Simulation summary

Measurements on Ba2 In1 O6 Os1 (Fm-3m) find a = 8.224 Å (295 K, powder X-ray diffraction). When Ba2 In1 O6 Os1 (space group Fm-3m, #225) is calculated with DFT (r2SCAN) (remark: not the ground state), the density is 8.031 g cm⁻³, the average nearest-neighbor distance is 2.177 Å, the unit-cell parameter a is 8.237 Å and the average distance from the Os site to its 6 nearest neighbors is 1.971 Å. When C1 Hf1 N1 Nb1 (space group Pmma, #51) is calculated with DFT-PBEsol, the lowest q = 0 optical phonon frequency ν_opt (minus sign if imaginary) is 136.0 1/cm, the electron-phonon coupling constant λ is 0.523 and the conduction-electron mean free path at room temperature is 5.740 nm.